Computed values

r2SCAN run on MgIr₄Al₃ [#65] finished: ρph(300 K) along the best-conducting direction (r2SCAN) = 1.58 μΩ·cm, electronic thermal conductivity at 300 K = 444 W/(m·K)
linear response in r2SCAN run on NaBa3N [P63/mmc] finished: electron-phonon coupling constant λ = 0.24
r2SCAN+rVV10 run on LaIr₄Sn₃As₉ [#146] finished: formation energy from the elements = -0.61 eV per atom
r2SCAN run on MoIrP [#62] finished: net spin moment = 0.00 μB/atom
phonons alone in r2SCAN, at 300 K run on La2Al2Br [P63/mmc] finished: electronic mean free path ℓ at T = 300 K calculated with r²SCAN = 9.5 nm
r2SCAN run on K₂BiScO₄ [#12] finished: formation energy from the elements = -2.17 eV per atom
r2SCAN run on tritin tetroxide (Sn₃O₄) [#56] finished: formation energy from the elements = -1.58 eV per atom
r2SCAN+rVV10 run on cesium hexafluorobismuthate (CsBiF₆) [#148] finished: volume = 17.7 Å³/atom [experimental value: volume = 18.78 Å³/atom (diffraction)]